Computed values

At the PET-OMat-S (machine-learned potential) level, the Ti-Co-Ni compound Ti4Co5Ni [P4/mmm] (-0.5% isotropic strain within the (110) plane) shows a V/N of 12.6 A^3/atom.
At the SevenNet-l3i5+D3(BJ) (machine-learned potential) level, ZrSi3O8 [P3m1] shows a V/N of 20.1 A^3/atom.
According to GGA-PBE, the Nb-V-W compound NbVW2 [P2/m] (-1.2% uniaxial deformation along [010]) has a V/N of 15.8 A^3/atom.
At the GGA-PBEsol level, cubic SrHfO3 [Pm-3m] shows a V/N of 13.7 A^3/atom.
At the revPBE level, scandium ruthenium germanide (ScRuGe2) [Fm-3m] shows a V/N of 16.6 A^3/atom.
According to PET-MAD-S 1.6 (machine-learned potential), potassium gold fluoride (KAuF4) [I4/mcm] has a V/N of 16.9 A^3/atom. In the lab, it shows a volume of 17.01 Å³/atom (diffraction).
At the GGA-PBE level, CsTlHBr [P4mm] shows a V/N of 38.9 A^3/atom.
According to PET-OMat-S (machine-learned potential), indium aluminum nitride (In2AlN3) [Cmc21] (-2.4% isotropic strain within the (100) plane) has a V/N of 13.6 A^3/atom.
At the PET-OMAD-S (machine-learned potential) level, rutile-type TaO2 (under an applied pressure of 6 GPa) shows a V/N of 11.4 A^3/atom. In the lab, TaO2 (I41/a) at ambient pressure shows a volume of 11.31 Å³/atom (diffraction).
At the SevenNet-0 (machine-learned potential) level, the Co-Cu-Sn compound Co3Cu3Sn2 [Pmm2] (-1.2% uniaxial deformation along [100]) shows a V/N of 13.5 A^3/atom.
According to r²SCAN, Al2Sc2InGa2N7 [Imm2] has a V/N of 10.2 A^3/atom.
According to LDA, lithium silver germanide (Li2AgGe) [Fm-3m] has a V/N of 13.9 A^3/atom. As measured, Li2AgGe (R-3m) has a volume of 15.20 Å³/atom (150 K, diffraction).
At the GGA-PBEsol level, Pb2BiTaO6 [R-3] shows a V/N of 14.9 A^3/atom.
According to GGA-PBEsol, B1 PbS (+1.5% uniaxial deformation along [001]) has a V/N of 26.0 A^3/atom. When unstrained PbS (Fm-3m) is measured, the volume is 25.91 Å³/atom (150 K, diffraction).
At the GGA-PBE level, Co [Fm-3m] (-1.2% biaxial strain in the (001) plane) shows a V/N of 10.9 A^3/atom. Experiment gives unstrained Co (Fm-3m) a volume of 11.13 Å³/atom (291 K, diffraction).
At the GGA-PBEsol level, yttrium scandium nitride (Y2Sc3N5) [Immm] shows a V/N of 12.4 A^3/atom.
At the GGA-PBEsol level, rutile WO2 [P42/mnm] shows a V/N of 10.9 A^3/atom. Experimentally, WO2 (P21/c) has a volume of 11.09 Å³/atom (diffraction).
At the MACE-MPA-0 (machine-learned potential) level, chromium tungsten nitride (CrW3N4) [R-3m] (remark: doubtful: it relaxed to a cell whose proportions differ from the given one's by over 8%) shows a V/N of 9.7 A^3/atom.
According to GGA-PBE, lead tin titanium oxide (Pb2SnTiO6) [I4/m] (+2% isotropic strain within the (100) plane) has a V/N of 13.5 A^3/atom.
At the PET-OMat-S (machine-learned potential) level, Ag2ZnHgAs2S6 [P1] shows a V/N of 22.8 A^3/atom.
At the PET-OMat-S (machine-learned potential) level, the Gd-Cu-Ga compound GdCuGa2 [Cmmm] shows a V/N of 19.1 A^3/atom.
At the r²SCAN level, the Mg-Ag-Cd compound Mg2AgCd [Fm-3m] (under an applied pressure of 8 GPa) shows a V/N of 17.3 A^3/atom.
At the SevenNet-l3i5 (machine-learned potential) level, the Ru-Ir-Cu-Ni compound RuIrCuNi [P4mm] shows a V/N of 13.0 A^3/atom.
At the PET-MAD-S 1.6+D3(BJ) (machine-learned potential) level, Hg4Zn4S3Te5 [P3m1] (+1.2% uniaxial deformation along [1-100]) shows a V/N of 27.9 A^3/atom.